Computed values

SCAN predicts that CsAsCl6 (space group F-43m, cubic) has a calculated band gap of 1.20 eV.

DFT (LDA) gives NpRu2Ge2 (space group I4/mmm) a ΔEf of -0.17 eV/atom.

DFT-PBEsol predicts that Y2C3N6 (space group C2/m, monoclinic) (+2% uniaxial strain along [010]) has an electron effective mass of 0.79 m_e.

DFT-r2SCAN gives Al3Zn2PdY3 (space group P-62m, hexagonal) a ΔEf of -0.69 eV/atom.

DFT-PBEsol predicts that Fe2La3N6 (space group I4/mmm, tetragonal) has a net spin moment of 0.45 μB/atom.

rMS-RPBEl gives AgCo4W3 (space group P3m1, trigonal) a net spin moment of 0.66 μB/atom.

HSE06+D3 predicts that AlIn2Se3 (space group P1) (+1.2% uniaxial strain along [010]) has a longest Al–neighbour distance in the first coordination sphere of 2.694 Å and an average lateral strain of -0.307 %.

DFT-HSE06 predicts that GaSn2Ti3Zr3 (space group P-62m, hexagonal) has a DOS near EF (about ±0.2 eV) of 0.530 states/eV per atom.

DFT-r2SCAN gives Sc5Ga3 (space group P4/mmm) (remark: doubtful: it includes the strain energy of another functional's geometry) a ΔEf of -0.50 eV/atom. Measurements on Sc5Ga3 (P63/mcm) find a formation enthalpy of -475 kJ/mol (give or take 0.021, by high-temperature direct synthesis calorimetry).

DFT-r2SCAN predicts that MoReSe4 (space group P-6m2) has a net spin moment of 0.17 μB/atom.

r2SCAN+D3(BJ) gives C6H4Br2O2Se (space group Pc, monoclinic) (at 1 GPa) (remark: doubtful) a reciprocal of the direction-averaged inverse hole effective mass of 4.315 m_e.

r2SCAN+rVV10 predicts that Ga2Rh4CrMg (space group P4/mmm, tetragonal) has a net spin moment of 0.00 μB/atom.

vdW-DF2 gives Sc2Sr2O5 (space group P4/mmm, tetragonal) (-1% uniaxial strain along [100]) an electron effective mass of 0.79 m_e.

B1WC predicts that Sc2Te3 (space group R-3c, rhombohedral) has a cell volume per atom of 29.3 Å³ per atom. As measured, Sc2Te3 (Fddd) has a volume of 29.41 Å³/atom (298 K, diffraction).

WC gives Pd3Ni3V2 (space group Fmmm, orthorhombic) a DOS near EF (about ±0.2 eV) of 1.188 states/eV per atom, a spin polarisation near the Fermi level of 93.97 % and a highest spin moment of any atom of 1.237 μ_B.

DFT-HSE06 predicts that Ga6RuBa (space group P4/mmm, tetragonal) has a calculated band gap of 0.00 eV.